How well do first-principles methods describe Na5GaO4 (Pbca)?

Density. Measurements give 3.04 g/cm³ (orthorhombic). Calculations give 3.05 g/cm³ with r2SCAN.

Volume. In the lab it is 13.79 Å³/atom (diffraction). Calculations give 13.54 Å³/atom with r2SCAN.